Computed values

Formula; Space group; System; measured; Functional; Remark; Computed bandgap energy [eV]
rutile germanium(IV) oxide; P4_2/mnm, No. 136; -; optical gap = 5.35 eV (rutile, direct-allowed transition); HSE06; -; 3.0
cubic Al2Ru; Fm-3m, No. 225; (110) facet, film thickness 12.2 Å; bulk Al2Ru (Fddd): band gap = 0.3 eV (polycrystal, 95% dense, Arrhenius fit of resistivity above 500 K); PBE; -; 0.0
monoclinic HfZrVTe6; Cm, No. 8; two-dimensional structure, 1 ML; -; PBE+D3(BJ); -; 0.0
NbCr2; P63/mmc; -; -; WC; -; 0.0
hexagonal ordered CaCl1.5Br0.5; P-6m2, No. 187; (11-20) facet, film thickness 11.8 Å; -; PBE0@PBE; -; 6.1
monoclinic CaZn2P2; C2/m, No. 12; -; -; r2SCAN; -; 1.1
triclinic Si3GeN4O2; P1, No. 1; -; -; WC; -; 4.3
trigonal PbSiC2; P3m1, No. 156; (11-20) facet, film thickness 6.8 Å; -; PW91; doubtful: the gap is so narrow that the bands may be crossed or inverted; 0.0